When kesterite-type Cu₂HgSnS₄ is calculated with PBE+U (remark: doubtful: it includes the strain energy of another functional's geometry), the energy relative to the I-42m structure is 5.24 meV/atom.

When monoclinic zirconium orthogermanate (#11) is calculated with rigid-ion Morse (force field) (remark: doubtful: it relaxed to a cell whose proportions differ from the given one's by over 8%), the bulk modulus is 151 GPa. Experimentally, ZrGeO4 (I41/a) has a bulk modulus of 238 GPa (high-pressure angle-dispersive powder X-ray diffraction).

We ran MACE-MPA-0 (machine-learned potential) on hexagonal dicobalt silicide (#194) and found that its volume is 10.8 Å³/atom. In experiments on Co2Si (Pnma), the volume is 10.89 Å³/atom (diffraction).

When monoclinic PtNiGeSi (#6) (under biaxial strain of +2% in the (100) plane, other dimensions fixed) is calculated with GGA-PBEsol (remark: doubtful), the energy relative to the unstrained cell is 12.17 meV/atom.

We ran GGA-PBE on Hf2TiCrN4 (P2/m) (+3% biaxial strain in the (100) plane) and found that its lattice constant a is 5.178 Å, its lattice constant b is 3.234 Å, its lattice constant c is 5.560 Å, its density is 9.799 g/cm³, its mean distance to the nearest neighbour is 2.204 Å and its shortest distance from Hf to its first shell of neighbours is 2.233 Å.

We ran PET-MAD-S 1.6+D3(BJ) (machine-learned potential) on AlBNP (P-6m2) and found that its volume is 14.3 Å³/atom.

When hexagonal Zr₄AlPb (#187) is calculated with GGA-PBE (remark: doubtful: it includes the strain energy of another functional's geometry), the formation energy is -0.26 eV/atom.

When tetragonal InGaAl₂P₄ (#115) is calculated with PET-OMat-S (machine-learned potential), the volume is 22.1 Å³/atom.

When tetragonal HfTaCN (#123) is calculated with GGA-PBEsol, the resistivity times mean free path, ρλ (in the basal plane) is 7.516 10⁻¹⁶ Ω m² and the resistivity times mean free path, ρλ (along c) is 6.991 10⁻¹⁶ Ω m².

When rhombohedral ReSTe (#160) is calculated with PBE+D3(BJ), the density of states within about 0.2 eV of the Fermi level is 0.740 states/eV per atom and the mean Fermi velocity is 3.250 10⁵ m/s.

When trigonal Ga₄TeSe₂S (#156) is calculated with PBE+D3(BJ), the calculated smallest direct gap is 0.367 eV.

We ran MACE-MPA-0 (machine-learned potential) on monoclinic Si₂GeO₆ (#5) and found that its volume is 13.6 Å³/atom.

We ran GGA-PBEsol on Mo₅B₂Si T2 phase and found that its lattice constant a is 5.998 Å, its lattice constant c is 11.02 Å, its density is 8.871 g/cm³, its mean distance to the nearest neighbour is 2.290 Å, its shortest distance from B to its first shell of neighbours is 2.063 Å and its longest distance from B to its first shell of neighbours is 2.384 Å. Experiment gives Mo5B2Si (I4/mcm) a = 6.013, c = 11.032 Å (diffraction) and a density of 8.81 g/cm³ (T2).

When TaSbSe5 (Pm) (at 12 GPa) is calculated with LDA, the density of states within about 0.2 eV of the Fermi level is 0.426 states/eV per atom.

When rock-salt titanium(III) nitride (#225) (+0.5% [110] uniaxial strain) is calculated with GGA-PBEsol, the density of states within about 0.2 eV of the Fermi level is 0.405 states/eV per atom, the mean Fermi velocity is 7.283 10⁵ m/s, the energy relative to the unstrained cell is 0.302 meV/atom and the uniaxial stress, positive in tension is 2.338 GPa.

We ran MACE-MPA-0+D3(BJ) (machine-learned potential) on cubic perovskite lanthanum aluminum oxide (+2.25% (001) biaxial strain) and found that its energy relative to the unstrained cell is 12.33 meV/atom and its mean in-plane stress, positive in tension is 7.776 GPa.